Simulation summary

[linear response in r²SCAN] Sc3Ge2S [Immm]: electron-phonon coupling λ = 0.33
[DFT (r2SCAN)] Y8Ge5Se [I-4]: volume = 24.5 Å³ per atom
[DFT (r2SCAN)] Ag2SrSiS4 [I222], (100)-oriented surface: surface energy = 0.36 J/m²
[DFT (r2SCAN)] CoMn3 [Cmcm], (010)-oriented surface: work function = 4.65 eV
[DFT (r2SCAN)] Nb8Li7O24 [P1]: shear modulus = 65 GPa, Young's modulus = 162 GPa
[G0W0@r²SCAN] MnCaNaO4 [Cmcm], start: r²SCAN: band gap by G0W0 from r2SCAN = 3.72 eV, least direct gap within one spin by G0W0 from r2SCAN = 3.85 eV, splitting of the conduction edge between the spins by G0W0 from r2SCAN = 0.00 eV, splitting of the valence edge between the spins by G0W0 from r2SCAN = 0.00 eV
[hybrid DFT (HSE06)] Fe2O5Te [P2_1/c]: free path beyond which half of the heat is carried at 300 K by the Boltzmann equation in HSE06 = 53.2 nm, share of the heat-carrying phonons' scattering that is by four-phonon collisions at 300 K by the Boltzmann equation in HSE06 = 4.5 %
[DFT (r2SCAN)] Sr2BaO3 [Immm]: bulk modulus = 86 GPa
[DFT (r2SCAN)] IrFe2 [Cmcm]: bulk modulus = 221 GPa
[DFT (r2SCAN)] Ba3GaN3 [P63/m], (10-11) surface: surface energy = 0.49 J/m²
[DFT (r2SCAN)] Gd2S3-type Sc2O3 [Pnma]: bulk modulus = 180 GPa; vs lab value: Sc2O3 (Ia-3): bulk modulus 188 GPa (isothermal)
[hybrid DFT (HSE06)] γ-diindium triselenide [P6_1]: computed band gap = 1.96 eV; vs lab value: band gap 1.81 eV (γ)
[time-dependent r²SCAN] Au4Al3 [I4/mmm]: main peak of electron energy loss by TDDFT = 20.0 eV
[r²SCAN+U] Na2CuGaO4 [P2/m]: volume = 10.1 Å³ per atom
[DD-RSH-CAM with spin-orbit coupling] La2SeF4 [R-3m]: computed band gap = 5.11 eV
[DFT (r2SCAN)] LiMnFeO4 [Imma]: shear modulus = 71 GPa, Young's modulus = 182 GPa
[DFT (r2SCAN)] Ir2Ta2Sr [I4/mmm], (001)-oriented surface: surface energy = 1.30 J/m²
[hybrid DFT (HSE06)] MgLu2S4 thiospinel: formation energy = -2.08 eV per atom
[r²SCANh] BeAg2GeSe4 [I-4] (remark: without LO-TO splitting): highest zone-center phonon = 467 cm⁻¹
[anisotropic Eliashberg theory in r²SCAN] La4Rh3Si [Pmm2]: superconducting temperature by anisotropic Eliashberg theory in r2SCAN, with any correction for spin-orbit coupling = 1.4 K
[DFT (r2SCAN)] FeY3Ge3 [C2/m]: volume = 21.1 Å³ per atom
[r²SCAN+U] Bi2NiMnO6 [C2/c]: free path beyond which half of the heat is carried at 300 K by the Boltzmann equation in r2SCAN+U = 22.7 nm, share of the heat-carrying phonons' scattering that is by four-phonon collisions at 300 K by the Boltzmann equation in r2SCAN+U = 14.0 %, share of the lattice thermal conductivity in r2SCAN+U at 300 K that is left in grains of 50 nm = 69.1 %
[Boltzmann equation in PET-MAD, on a structure that the potential relaxed and DFT didn't] GaGeO3 [P-31m], temperature: 300: mean lattice thermal conductivity at 300 K by the Boltzmann equation in a learned potential = 22.39 W/(m K), lattice thermal conductivity in its best direction at 300 K by the Boltzmann equation in a learned potential = 25.92 W/(m K), lattice thermal conductivity in its worst direction at 300 K by the Boltzmann equation in a learned potential = 15.34 W/(m K), ratio of the best direction's lattice thermal conductivity to the worst's at 300 K by the Boltzmann equation in a learned potential = 1.69, mean lattice thermal conductivity with one isotope of each element at 300 K by the Boltzmann equation in a learned potential = 22.83 W/(m K), mean width of the phonons, as a share of their frequency, at 300 K by the Boltzmann equation in a learned potential = 1.36 %
[Meep, on r²SCAN with the gap of HSE06] GaLa3Se6 [Cmc2_1]: wire-grid extinction ratio at 193 nm = 27.2 dB, wire-grid transmittance at 193 nm = 29 %